DFT results

Experimentally, C (Fd-3m) has a longitudinal speed of sound of 18000 m/s (diamond), a transverse speed of sound of 12.3 km/s (diamond, derived from measured elastic constants) and a Debye temperature of 2230 K (compiled low-temperature limit). Within DFT (PBEsol), C (carbon) [Fd3̄m] is found to have a polycrystalline longitudinal elastic wave velocity v_l of 18.03 km s⁻¹, an isotropic aggregate V_S of 12.19 km s⁻¹ and a Debye temperature from elastic constants of 2231 K.
1T-NbSe2 [P-3m1] was studied in r2SCAN meta-GGA (remark: doubtful: it includes the strain energy of another functional's geometry), where its heat of formation equals -0.93 eV atom⁻¹.
Measurements on BaCu (P63/mmc) find a work function of 2.5 eV. The (101̄0) surface of BaCu intermetallic [P6₃/mmc] (thickness t = 11.6 Å) was studied in PBE+D3(BJ), where its work function Φ equals 2.59 eV.
strontium cobalt arsenide (SrCo₂As₂) [I4/mmm] was studied in DFT (PBE), where its electronic DOS in a window of about ±0.4 eV centered on the Fermi energy equals 0.734 states/eV per atom, its spin polarization around the Fermi energy equals 15.92 % and its highest spin moment of any atom equals 0.508 Bohr magnetons.
Within DFT (PBE), Mg₄Ge₂SnSiN₈ [P1] (remark: doubtful) is found to have a hole eff. mass (directional harmonic avg.) of 1.971 m_e.
PtPd3Ge2Si2 [Pm] was studied in DFT (PBEsol), where its electronic DOS in a window of about ±0.4 eV centered on the Fermi energy equals 0.266 states/eV per atom.
The (100) surface of tungsten molybdenum boride (WMoB₂) [I4̄m2] (thickness t = 6.2 Å) was studied in DFT (PBEsol), where its computed bandgap energy equals 0.00 eV.
A Pb-for-Y substitution (Pb_{Y}) in yttrium bismuth oxide (YBiO₄) [I4₁/amd] (1-in-4 replacement) was studied in r2SCAN meta-GGA, where its lattice parameter a equals 7.282 Å, its lattice parameter c equals 7.070 Å, its ⟨d⟩ from the doped site to its 8 NNs equals 2.384 Å and its change in cell volume per atom equals 0.227 %.
Within MACE-MPA-0 (machine-learned potential), barium copper ruthenium arsenide (BaCuRuAs₂) [I4̄m2] is found to have a heat of formation of -0.50 eV atom⁻¹.
Within DFT (PBEsol), a neutral Sb-on-As antisite (Sb_{As}) (site 5 of 5) in Ga₂Al₅As₅Sb₂ [R3m] (42-atom host supercell, chemical potentials taken from the elemental phases) is found to have an E_form of 0.62 eV.
Zn substituting for B in BAlSb2 [P-4m2] (25% Zn) was studied in DFT (PBE), where its lattice parameter a equals 4.131 Å, its lattice parameter c equals 5.940 Å, its ⟨d⟩ from the doped site to its 4 NNs equals 2.586 Å and its change in cell volume per atom equals 5.327 %.
Within DFT (PBE), the (010) surface of Ga3AlP2As2 [Cm] (9.9 Å film) is found to have a mean nearest-neighbour distance of 2.391 Å, a film thickness t from the outermost nuclear positions of 8.608 Å and a smallest interatomic separation of 2.342 Å.